Measurements on LuH2 (Fm-3m) find a volume of 10.62 Å³/atom (diffraction). LAK predicts that fluorite-type LuH2 has an average volume per atom of 10.7 A^3/atom.
In the lab, Ba3NiSb2O9 (P63mc) shows a volume of 14.15 Å³/atom (diffraction). DFT (r2SCAN) gives 6H-B phase of Ba3NiSb2O9 an average volume per atom of 13.9 A^3/atom.
MS2 gives XA-type Fe2CoSi an average volume per atom of 10.7 A^3/atom.
When Pb4V2O4(Se2O5)(SeO3)4 (Fdd2) is measured, the volume is 15.07 Å³/atom (296 K, diffraction). PBE+D3 predicts that Pb4V2O4(Se2O5)(SeO3)4 (Fdd2) (remark: D3 may have made this false) has an average volume per atom of 15.5 A^3/atom.
Experimentally, NiGa (Pm-3m) has a volume of 12.02 Å³/atom (diffraction). rVV10 gives CsCl-type NiGa an average volume per atom of 12.6 A^3/atom.
In the lab, TaN (P6/mmm) shows a volume of 11.28 Å³/atom (diffraction). rVV10 gives δ-TaN an average volume per atom of 11.1 A^3/atom.
As measured, Co (P63/mmc) has a volume of 11.08 Å³/atom (diffraction). r2SCAN0 predicts that hcp Co (P63/mmc) has an average volume per atom of 12.8 A^3/atom.
Experimentally, Ca2CuO3 (Immm) has a volume of 12.56 Å³/atom (diffraction). hybrid DFT (HSE06) gives Ca2CuO3 (Immm, orthorhombic) an average volume per atom of 12.5 A^3/atom.
In the lab, Ba3Dy2P4S16 (Pbcn) shows a volume of 24.72 Å³/atom (293 K, diffraction). r2SCAN+D3 gives Ba3Dy2P4S16 (Pbcn, orthorhombic) an average volume per atom of 24.6 A^3/atom.
As measured, NdN (Fm-3m) has a volume of 16.87 Å³/atom (diffraction). revPBE predicts that NaCl-type NdN has an average volume per atom of 17.5 A^3/atom.
Measurements on Na2Ga2GeS6 (Fdd2) find a volume of 23.31 Å³/atom (293 K, diffraction). OFR2 gives Na2Ga2GeS6 (Fdd2, orthorhombic) an average volume per atom of 23.1 A^3/atom.
In experiments on Al2O3 (R-3c), the volume is 8.49 Å³/atom (diffraction). BLYP predicts that α-Al2O3 (R-3c) has an average volume per atom of 8.9 A^3/atom.
In the lab, I (Cmce) shows a volume of 41.15 Å³/atom (100 K, diffraction). PBE+D3 gives orthorhombic I (Cmce) an average volume per atom of 39.7 A^3/atom.
Experiment gives OsO4 (C2) a volume of 16.43 Å³/atom (diffraction). PET-MAD (a learned potential that was trained on r2SCAN), at its own relaxed structure and not DFT's gives OsO4 (C2/c) an average volume per atom of 16.6 A^3/atom.
As measured, KO2 (I4/mmm) has a volume of 18.16 Å³/atom (diffraction). r2SCAN+D4 predicts that tetragonal KO2 has an average volume per atom of 16.6 A^3/atom.
vdW-DF-cx gives LiSrAlF6 (LiSAF) an average volume per atom of 12.9 A^3/atom.